With PBE, we obtain for Pb6S3SeTe2 (110) (P2/m, No. 10) (slab thickness = 11.5 Å) an electron affinity of 4.13 eV.
Calculations on Ga3AlN2P2 (010) (Cm, No. 8) (slab thickness = 7.0 Å) with LDA yield an electron affinity of 4.03 eV.
With r2SCAN, we obtain for TlAs (110) (F-43m, No. 216) (slab thickness = 11.2 Å) an electron affinity of 4.67 eV.
With LDA, we obtain for K2ClBr (10-10) (R-3m, No. 166) (slab thickness = 7.6 Å) an electron affinity of 2.62 eV.
Calculations on a two-dimensional crystal of In3Ga3Se4Te2 (Cm, No. 8) (2L) with HSE06@PBE (remark: doubtful) yield an electron affinity of 3.91 eV.
With PW91, we obtain for Pb5S3SeTe (11-20) (R3m, No. 160) (slab thickness = 6.4 Å) an electron affinity of 3.81 eV.
With PBE, we obtain for 2H-CuGaO2 (11-20) (slab thickness = 6.0 Å) an electron affinity of 4.20 eV.
With PBEsol, we obtain for rosiaite-type SrSb2O6 (10-11) (slab thickness = 14.0 Å) an electron affinity of 4.62 eV.
Calculations on LiAlH4 (110) (P-43m, No. 215) (slab thickness = 11.3 Å) with PBEsol yield an electron affinity of 3.43 eV.
Calculations on the (11-20) surface of ScAlN2 (R3m) (9.7 Å film) with HSEsol yield an electron affinity of 1.84 eV.
Calculations on wurtzite CdSe (10-10) (P6_3mc, No. 186) (slab thickness = 14.9 Å) with r2SCAN yield an electron affinity of 4.45 eV. Experiment gives CdSe (wurtzite, P63mc) an electron affinity of 4.95 eV (300 K).
Calculations on thortveitite-type Mg2As2O7 (110) (slab thickness = 15.5 Å) with PBEsol yield an electron affinity of 4.43 eV.
Calculations on a two-dimensional crystal of Sn2MgCdO4 with r2SCAN (remark: doubtful) yield an electron affinity of 3.56 eV.
Calculations on a neutral I monovacancy in a sheet of MgI2 (supercell of 36 atoms) with PBEsol yield an electron affinity of 3.33 eV.
With PBEsol, we obtain for Si3GeSn2 (11-20) (P3m1, No. 156) (H-terminated 4.1 Å slab) an electron affinity of 3.03 eV.
Calculations on a (110) surface slab of CdTe (thickness ≈ 14 Å) with HSE06@PBE yield an electron affinity of 3.67 eV.
Calculations on In2Hf2O7 (010) (C2/m, No. 12) (slab thickness = 13.5 Å) with PBE yield an electron affinity of 4.34 eV.
Calculations on hexagonal GaN (10-10) (slab thickness = 8.3 Å) with PBE0@PBE yield an electron affinity of 3.34 eV. When it is measured, the electron affinity is 4.06 eV ((10-10) face, scanning tunnelling spectroscopy in vacuum).
Calculations on MgCd3S2Se2 (010) (Cm, No. 8) (slab thickness = 4.2 Å) with PBEsol+D3 yield an electron affinity of 3.63 eV.
Calculations on the (11-20) surface of HgGaAlO4 (R3m) (6.3 Å film) with PBEsol yield an electron affinity of 4.87 eV.
Calculations on MgZnSe2 (11-20) (P3m1, No. 156) (slab thickness = 6.2 Å) with PBE yield an electron affinity of 3.54 eV.
Calculations on GaAlO3 (11-20) (R3c, No. 161) (slab thickness = 7.3 Å) with PBEsol yield an electron affinity of 4.82 eV.
Calculations on SnS2 (001) (Fd-3m, No. 227) (slab thickness = 10.4 Å) with revTPSS yield an electron affinity of 4.95 eV. Experiment gives SnS2 (2H polytype, hexagonal layered, P-3m1) an electron affinity of 4.16 eV (single crystal, (001) face, 300 K, IPES and XPS secondary electron cut-off).
With optB88-vdW, we obtain for a two-dimensional crystal of Sb2Se2Te (R3m, No. 160) (3L) (remark: doubtful) an electron affinity of 5.48 eV.
With PBE+D3(BJ), we obtain for a two-dimensional crystal of β-ZrNCl (layer count 1) an electron affinity of 4.75 eV.
Calculations on a two-dimensional crystal of MoS2 with PBE yield an electron affinity of 4.27 eV.
With PBE, we obtain for the (010) surface of GeZrO4 (Cmmm) (13.4 Å film) an electron affinity of 6.00 eV.
With HSE06, we obtain for GaAl3As3Bi (11-20) (R3m, No. 160) (slab thickness = 6.2 Å) an electron affinity of 4.68 eV.
With RPBE+D3, we obtain for a two-dimensional crystal of SnSSe (P3m1, No. 156) (3L) (remark: doubtful) an electron affinity of 4.84 eV.
Calculations on the (010) surface of In2ScAlN4 (Cm) (3.4 Å film) with PBE yield an electron affinity of 3.30 eV.
With PBEsol, we obtain for the (11-20) surface of Hg (P6/mmm) (5.6 Å film) an electron affinity of 3.76 eV.
Calculations on GaAl2As3 (100) (Imm2, No. 44) (slab thickness = 6.1 Å) with LDA yield an electron affinity of 5.02 eV.